Computed values

With DFT (LDA), we obtain for ordered Ge0.375Si0.625 in P3m1, no. 156 a volume of 20.3 Å3/atom.
With DFT (LDA), we obtain for GeSnO2 in P4mm a volume of 14.6 Å3/atom.
With DFT-PBEsol, we obtain for cubic Laves phase Al2Lu in Fd-3m, no. 227 a volume of 18.9 Å3/atom.
In experiments on NaI (Fm-3m), the volume is 33.90 Å³/atom (diffraction). With PET-OMat-S (machine-learned potential), we obtain for NaI in Fm-3m a volume of 34.9 Å3/atom.
With DFT-r2SCAN, we obtain for TlCsCl3 in Fm-3m, no. 225 (-3% (001) biaxial strain) a volume of 33.2 Å3/atom.
Calculations on AlGa4TaTi4 in C2/m, no. 12 (uniaxially strained by +1% along [001]) with SevenNet-l3i5 (machine-learned potential) yield a volume of 16.0 Å3/atom.
With PET-OMat-S (machine-learned potential), we obtain for Pd8PI in P-4, no. 81 a volume of 16.5 Å3/atom.
With DFT-PBEsol, we obtain for CoPdOSe in R3m, no. 160 (uniaxially strained by -1.5% along [0001]) a volume of 13.7 Å3/atom.
With DFT-PBE, we obtain for Ru2Cu3LiS6 in C2/m, no. 12 a volume of 19.3 Å3/atom.
With DFT-PBE, we obtain for Mg2HgSeTe2 in I-4m2, no. 119 a volume of 32.5 Å3/atom.
Calculations on Tl3NbSe4 in I-43m with PET-OMat-S (machine-learned potential) yield a volume of 32.7 Å3/atom.
Calculations on PdCo3GeSi3 in R3, no. 146 with MACE-MPA-0 (machine-learned potential) yield a volume of 11.9 Å3/atom.
With SevenNet-l3i5 (machine-learned potential), we obtain for Cu4AuY in F-43m, no. 216 (+4.5% (001) biaxial strain) a volume of 15.7 Å3/atom.
Calculations on CuCoTa2 in Amm2, no. 38 with DFT-PBEsol yield a volume of 14.3 Å3/atom.
Experiment gives Fe (Fm-3m) a volume of 11.58 Å³/atom (diffraction). With r²SCAN+rVV10, we obtain for Fe in Fm-3m, no. 225 (remark: doubtful) a volume of 9.9 Å3/atom.
In the lab, unstrained Ni (Fm-3m) shows a volume of 10.94 Å³/atom (diffraction). With DFT-PBEsol, we obtain for face-centered cubic Ni (uniaxially strained by -0.8% along [001]) a volume of 10.4 Å3/atom.